Li3BiO4 (I4/mmm); the RPA on the volume (on PBEsol's orbitals); volume by the RPA 9.97 Å³ per atom
LiF (P63/mmc); the RPA on the volume (on PBEsol's orbitals); volume by the RPA 8.05 Å³ per atom [experimental value: LiF (Fm-3m): volume 8.17 Å³/atom (diffraction)]
rhombohedral NaN3; the RPA on the volume (on PBEsol's orbitals); volume by the RPA 14.38 Å³ per atom
Be2PtS3 (P-4m2); the RPA on the volume (on PBEsol's orbitals); volume by the RPA 15.71 Å³ per atom
Fr2IBr5 (R-3m); the RPA on the volume (on PBEsol's orbitals); volume by the RPA 38.60 Å³ per atom